HfO2 (010) surface in P21212, No. 18, 5.1 Å film by PBEsol → electron affinity 1.89 eV [measured: HfO2 (phase not stated): electron affinity 2.7 eV]
Ge2SiN4 in R3m by r2SCAN+rVV10 → theoretical widest gap in the density of states around EF 2.495 eV, theoretical HOMO-LUMO gap 2.495 eV
ZrSiC2 (10-10) surface in P63mc, No. 186, 14.3 Å film by PBE (remark: doubtful: it includes the strain energy of another functional's geometry) → surface formation energy 0.87 J m-2
Ba2ZrTiO6 in Fm-3m, No. 225, neutral vacancy on the O sublattice (VO), 30-atom cell by HSEsol → theoretical widest gap in the density of states around EF 2.288 eV, theoretical HOMO-LUMO gap 0.000 eV [measured: undoped Ba2ZrTiO6 (alloy, Pm-3m): band gap 3.3 eV (diffuse reflectance)]
Ag4Cu4Zn3Cd in Pmm2, No. 25 by optB88-vdW (remark: doubtful: it includes the strain energy of another functional's geometry) → mixing energy relative to AgCuCd and AgCuZn in the Imma structure 0.034 meV per atom
Ta2TiC3 in P-3m1, (10-10) surface, 5.4 Å film by PBEsol → electronic density of states near the Fermi level (within about 0.2 eV) 0.626 states/eV per atom
ZrGa2 (010) surface in Cmmm, No. 65, 13.0 Å film by PBEsol (remark: doubtful: it includes the strain energy of another functional's geometry) → surface formation energy 1.40 J m-2
NiSi2 (110) surface in Fm-3m, No. 225, 5.8 Å film by PBE → electronic density of states near the Fermi level (within about 0.2 eV) 0.496 states/eV per atom